{"formula": "Ag2CuIn2", "sg": "C2/m", "case": "-1.5% biaxial strain in the (010) plane", "xc": "PET-MAD-S 1.6 (machine-learned potential)", "volume per atom [Å³ per atom]": 18}
{"formula": "KRb3Li4Te4", "sg": "P-1", "xc": "PBEsol", "volume per atom [Å³ per atom]": 31}
{"formula": "TlBa₂PCl₂", "sg": "P6̄m2", "case": "(0001) plane strained biaxially by +4.5%", "xc": "MACE-MPA-0 (machine-learned potential)", "volume per atom [Å³ per atom]": 38}
{"formula": "ε-In₂S₃", "xc": "PBEsol", "volume per atom [Å³ per atom]": 22, "experiment": "volume = 21.83 Å³/atom (diffraction)"}
{"formula": "Ga₂MnPb₂O₆", "sg": "R3̄m", "case": "5 GPa", "xc": "MACE-MPA-0 (machine-learned potential)", "volume per atom [Å³ per atom]": 14}
{"formula": "Si₂H₂Cl₄", "sg": "P2₁/c", "case": "1 GPa", "xc": "rVV10", "volume per atom [Å³ per atom]": 21}
{"formula": "C9H7As3", "sg": "P-1", "case": "at 1 GPa", "xc": "MACE-MPA-0+D3(BJ) (machine-learned potential)", "volume per atom [Å³ per atom]": 13}
{"formula": "C₁₅H₁₅N₃O₂", "sg": "P1̄", "case": "2 GPa", "xc": "SevenNet-0+D3(BJ) (machine-learned potential)", "volume per atom [Å³ per atom]": 8, "experiment": "C15H15N3O2 (P-1) at ambient pressure: volume = 9.46 Å³/atom (120 K, diffraction)"}
{"formula": "PbPt₆Ta", "sg": "Amm2", "case": "(100) plane strained biaxially by -0.5%", "xc": "PBEsol", "volume per atom [Å³ per atom]": 16}
{"formula": "FeCrSi₂", "sg": "Fm3̄m", "xc": "r²SCAN", "volume per atom [Å³ per atom]": 11}
{"formula": "Al₂W₃Nb₂Ta", "sg": "C2", "xc": "PET-OMat-S (machine-learned potential)", "volume per atom [Å³ per atom]": 17}
{"formula": "BaRbAs", "sg": "P6̄2m", "xc": "PBEsol", "volume per atom [Å³ per atom]": 36}
{"formula": "GaTi₄C₂O", "sg": "P6̄m2", "xc": "OFR2", "volume per atom [Å³ per atom]": 12}
{"formula": "GaTlSSe", "sg": "P6₃mc", "xc": "PET-OMat-S+D3(BJ) (machine-learned potential)", "volume per atom [Å³ per atom]": 26}
{"formula": "ordered Cd₀.₈₇₅Zn₀.₁₂₅S₀.₇₅Se₀.₂₅", "sg": "P3m1", "xc": "SevenNet-0 (machine-learned potential)", "volume per atom [Å³ per atom]": 26}
{"formula": "BiTi₂As", "sg": "R3̄m", "xc": "SCAN+rVV10", "volume per atom [Å³ per atom]": 20}
{"formula": "In₇Te₁₀", "sg": "R32", "case": "(0001) plane strained biaxially by +1.5%", "xc": "MACE-MPA-0 (machine-learned potential)", "volume per atom [Å³ per atom]": 41, "experiment": "unstrained In7Te10 (R32): volume = 35.52 Å³/atom (diffraction)"}
{"formula": "Cu₂SrO₂", "sg": "I4₁/amd", "case": "+2.25% [110] uniaxial strain", "xc": "MACE-MPA-0+D3(BJ) (machine-learned potential)", "volume per atom [Å³ per atom]": 15}
{"formula": "ordered NbPdSi₀.₇₅Ge₀.₂₅", "sg": "Pm", "xc": "PET-OMAD-S (machine-learned potential)", "volume per atom [Å³ per atom]": 15}
{"formula": "β′-Cu₄Ti", "xc": "PBEsol", "volume per atom [Å³ per atom]": 12}
{"formula": "Ta₃ZrC₂", "sg": "C2/m", "xc": "rev-vdW-DF2", "volume per atom [Å³ per atom]": 14}
{"formula": "In4GaAs4Bi", "sg": "R3m", "xc": "r²SCAN", "volume per atom [Å³ per atom]": 29}
{"formula": "Zr₃TiC₃", "sg": "R3m", "xc": "r²SCAN", "volume per atom [Å³ per atom]": 14}
{"formula": "α-NbO2", "sg": "I41/a", "xc": "r²SCAN+SOC", "volume per atom [Å³ per atom]": 12, "experiment": "volume = 11.69 Å³/atom (diffraction)"}